Computed values

ZrSe₂I₂ (C2/m, #12)
functional: rVV10
remark: without LO-TO splitting
highest Γ-point phonon frequency: 292 cm-1

MnAu₄ (C2/m, #12)
functional: hybrid DFT (HSE06)
remark: not the ground state
magnetization M: 0.00 μB/atom
lab value: MnAu4 (Ni4Mo type, I4/m): saturation moment per atom 0.83 μB (0 K, ordered state)

La₂InFeO₆ (R3̄, #148)
functional: CAM-B3LYP
remark: not the ground state
second-order elastic constant C11: 176.8 GPa
second-order elastic constant C12: 258.3 GPa
second-order elastic constant C13: 99.52 GPa
second-order elastic constant C33: 254.8 GPa
second-order elastic constant C44: -58.46 GPa
largest local spin magnetic moment μ_spin: 4.179 μB

ZrRuCu₂ (P4/mmm, #123)
functional: r2SCAN+SOC
V/N: 14.4 Å³/atom

LiZnP (P6₃mc, #186)
functional: PET-OMat-S (machine-learned potential)
V/N: 15.3 Å³/atom
lab value: LiZnP (F-43m): volume 16.08 Å³/atom (diffraction)

In₄PbS₃ (I4/mmm, #139)
functional: PET-MAD-S 1.6 (machine-learned potential)
V/N: 24.5 Å³/atom

NbRhNi₄ (F4̄3m, #216)
functional: PET-OMat-S (machine-learned potential)
incompressibility: 218 GPa

In₃GaP₄ (Pm, #6)
functional: DFT-PBEsol
V/N: 24.0 Å³/atom

Sc₂InAl₃N₆ (P3̄m1, #164), -0.8% biaxial strain in the (0001) plane
functional: DFT (r2SCAN)
ε⊥ (normal to the (0001) plane): 0.275 %

LaTlSe₂ (R3̄m, #166), on the lattice of SmTlSe2
functional: DFT-PBEsol
remark: without LO-TO splitting
highest Γ-point phonon frequency: 165 cm-1

TaMoN₂ (Pmm2, #25)
functional: hybrid DFT (HSE06)
transverse elastic wave velocity in the polycrystal: 4.121 km/s
elastic-constant Debye temperature TD: 627.8 K

MoRuHg (I4mm, #107)
functional: DFT (r2SCAN)
formation energy: 0.27 eV/atom

c-Zr₃N₄, -2% biaxial strain in the (001) plane
functional: r2SCAN+SOC
strain-induced change in total energy: 13.02 meV per atom
mean in-plane normal stress in the tension-positive convention: -9.847 GPa

TiV₂Ru (F4̄3m, #216), at 9 GPa
functional: HISS
remark: without LO-TO splitting
highest Γ-point phonon frequency: 313 cm-1

SrPtAuIn (R3m)
functional: r2SCAN+SOC
formation energy: -0.70 eV/atom

InAlAsP (P222₁, #17)
functional: PET-MAD-S 1.6 (machine-learned potential)
remark: without LO-TO splitting
highest Γ-point phonon frequency: 386 cm-1

LuNbO₄ (P2₁/c, #14)
functional: DFT (r2SCAN)
formation energy: -3.34 eV/atom

SnSi₉ (I4̄, #82)
functional: DFT (LDA)
remark: doubtful
CBM effective mass: 0.25 m₀

CaNi₂Si (R3̄m, #166)
functional: PET-OMat-S (machine-learned potential)
V/N: 17.0 Å³/atom
lab value: CaNi2Si (P63/mmc): volume 17.16 Å³/atom (diffraction)

SrFe₂S₄ (I4/m, #87), on the lattice of BaFe2S4
functional: TASK
theoretical Eg: 1.80 eV

CdZn₃SeTe₂S (Pm, #6)
functional: PET-MAD-S 1.6 (machine-learned potential)
transverse elastic wave velocity in the polycrystal: 2.055 km/s
elastic-constant Debye temperature TD: 230.3 K

Ca₃SrTa₂O₉ (P6₃/m, #176)
functional: DFT (r2SCAN)
CBM effective mass: 1.95 m₀

Sr₂NiAu₃Zn₄ (Amm2, #38)
functional: DFT-PBEsol
speed of sound (longitudinal, polycrystalline): 3.357 km/s
transverse elastic wave velocity in the polycrystal: 1.439 km/s
elastic-constant Debye temperature TD: 178.8 K

Cu₄SnSb (P4/mmm, #123)
functional: HISS+SOC
density of states within about 0.2 eV of the Fermi energy: 0.226 states/eV per atom

Sc3Ag2Al (P-3m1)
functional: DFT-PBEsol
second-order elastic constant C33: 162.9 GPa
second-order elastic constant C44: 32.00 GPa
unscreened plasma energy averaged over polarisation directions: 3.166 eV
bare in-plane plasma frequency ωp,ab: 3.458 eV
intraband plasma frequency ωp (E ∥ c): 2.484 eV
product of resistivity and electron mean free path, averaged over directions: 15.95 10⁻¹⁶ Ω m²

Ga₄AlP₂As₃ (R3m, #160)
functional: DFT (LDA)
remark: doubtful: it includes the strain energy of another functional's geometry
formation energy: -0.38 eV/atom

LiTiPtGa (F4̄3m, #216)
functional: MS-B86bl
remark: doubtful
directional harmonic mean hole mass ⟨1/mh*⟩⁻¹: 0.990 m₀

InGa₃N₂As₂ (R3m, #160)
functional: DFT-PBEsol
elastic-constant Debye temperature TD: 287.4 K

TaPd2 (Cmcm), +1.6% biaxial strain in the (001) plane
functional: hybrid DFT (HSE06)
remark: doubtful
V/N: 16.1 Å³/atom
lab value: unstrained TaPd2 (Immm): volume 15.36 Å³/atom (diffraction)

ZnHfO₃ (R3c, #161)
functional: MACE-MPA-0+D3(BJ) (machine-learned potential)
formation energy: -2.84 eV/atom

AgLaZnIn2 (I4mm)
functional: AM05
V/N: 22.8 Å³/atom

ScInY₂N₄ (C2/m, #12)
functional: HISS
elastic-constant Debye temperature TD: 617.3 K